Calculated properties

In<sub>5</sub>GaAsPSb<sub>4</sub> in Cm by r2SCAN => mean atomic volume 31.3 A^3/atom
Sr2ZnO2Br2 in C2/m, -0.5% biaxial strain in the (100) plane by PBEsol => mean atomic volume 21.2 A^3/atom
LaCuN in P42/mmc by BEEF-vdW => mean atomic volume 17.7 A^3/atom
Sc<sub>2</sub>SrSnO<sub>6</sub> in R3 by rigid-ion Morse (force field) => mean atomic volume 12.9 A^3/atom
2H-SiC, uniaxially strained by -1.2% along [1-100] by Tersoff (force field) => mean atomic volume 10.3 A^3/atom; vs observed: unstrained SiC (P63mc): volume 10.34 Å³/atom (diffraction)
Sr<sub>2</sub>BiSbO<sub>6</sub> in R-3 by SevenNet-0 (machine-learned potential) => mean atomic volume 15.3 A^3/atom
Pb2SeTe in Pmm2, +1.6% uniaxial strain along [010] by PET-MAD-S 1.6 (machine-learned potential) => mean atomic volume 33.5 A^3/atom
Al6As5Sb in P-4m2 by LDA => mean atomic volume 23.5 A^3/atom